Computed values

crystal & symmetry & case & functional & remark & result & expt. \\
\hline
NiCo$_2$Si$_6$ & C2/m & - & r2SCAN meta-GGA & - & density of states within about 0.4 eV of the Fermi level 0.224 states/eV per atom & - \\
zinc-blende ZnSe & F-43m & (110) surface, 12.2 Å film & AM05 & - & ionization energy 5.78 eV & ionisation energy 6.82 eV ((110) face, photothreshold) \\
(010) Zn$_2$CdMgO$_4$ surface & Cm & thickness t = 5.0 Å & DFT (PBEsol) & - & surface energy 1.04 J/m2 & - \\
Bi$_2$Ag$_2$K$_3$Cs & Pm & - & DFT (PBEsol) & - & energy of formation -0.34 eV/atom & - \\
ZnMgAl$_4$O$_8$ & F$\bar{4}$3m & - & PBE+D3 & - & calculated band gap 4.43 eV & - \\
Sn$_2$Si$_3$C$_2$Ge$_3$ & Cm & neutral Ge antisite on the Sn site (4-fold site), cell size N$_{atoms}$ = 30 & DFT (PBE) & - & density of states within about 0.4 eV of the Fermi level 0.141 states/eV per atom & - \\
La4Mg3Zn & Im-3m & neutral La vacancy, 32-atom cell & r2SCAN meta-GGA & - & mean outward shift of the defect site's first shell of neighbours -0.113 Å; largest shift of a host atom 0.201 Å & - \\
ordered Cd$_{0.5}$Hg$_{0.5}$Te & Cm & - & PBE+D3 & - & calculated gap between filled and empty levels 0.026 eV & - \\
rock-salt scandium(III) nitride & - & neutral N vacancy, 32-atom host supercell, N-rich regime & DFT (PBE) & - & defect formation energy 3.27 eV & - \\
Ga2TeSe & R3m & sheet, 1 layer & HSE06@PBE & doubtful & electron affinity 3.47 eV & - \\
α-caesium lead bromide & - & - & vdW-DF-C09 & - & volume 39.5 Å³/atom & volume 40.45 Å³/atom (diffraction) \\
(11$\bar{2}$0) Si$_3$GeSn$_2$ surface & P3m1 & H-terminated 6.3 Å slab & DFT (PBE) & - & ionization energy 4.81 eV & - \\
(100) NbTiO$_4$ surface & Cmmm & thickness t = 6.6 Å & optB86b-vdW+U & - & work function 4.70 eV & - \\
Bi3SbSe2Te4 & Pm & sheet, 2 layers & PBE+D3(BJ) & doubtful & electron affinity 4.45 eV & - \\
BiSnSbTe$_4$ & C2/m & - & HSE06@PBE & - & calculated band gap 0.37 eV & - \\
(0001) PrH$_3$O$_3$ surface & P6$_3$/m & thickness t = 3.7 Å & DFT (PBE) & - & net moment 0.29 μB/atom & - \\
InGa3Se3S & P3m1 & neutral Ga-on-In antisite, 32-atom cell, from the pure elements & PBE+D3(BJ) & - & defect formation energy -0.33 eV & - \\
cobalt diarsenide (CoAs$_2$) & P2$_1$/c & (001) facet, thickness t = 8.0 Å & DFT (PBE) & - & work function 4.68 eV & - \\
Ni3Ga4 & C2/m & (001) surface, 4.6 Å film & DFT (PBEsol) & - & work function 4.53 eV & - \\
GaSr$_6$N$_5$ & P6$_3$/mcm & C substitutional on N (3-fold site), 1/10 substitution & HSE06 hybrid DFT & - & calculated widest gap near the Fermi level 1.149 eV; calculated gap between filled and empty levels 1.149 eV; net spin moment of the cell 1 μB; largest spin moment on one atom 0.352 μB & - \\
MnFe5Se6 & P-3m1 & In substituting for Fe (site 2 of 3), 6.67% In & DFT-LDA & doubtful & density of states within about 0.4 eV of the Fermi level 0.967 states/eV per atom; spin polarisation near the Fermi level -20.37 %; net spin moment of the cell 23.55 μB; largest spin moment on one atom 3.025 μB & - \\
ZnScInO$_4$ & R3m & Sn substitutional on In, 1/4 substitution & r2SCAN+D3(BJ)-ATM & - & calculated widest gap near the Fermi level 2.014 eV; calculated gap between filled and empty levels 0.000 eV & - \\
(010) Ni$_3$RuN surface & C2/m & thickness t = 8.9 Å & DFT (PBE) & - & surface energy 2.24 J/m2 & - \\
Pd4Ni2Si3 & Amm2 & (010) surface, 15.9 Å film & DFT (PBEsol) & - & work function 4.80 eV & - \\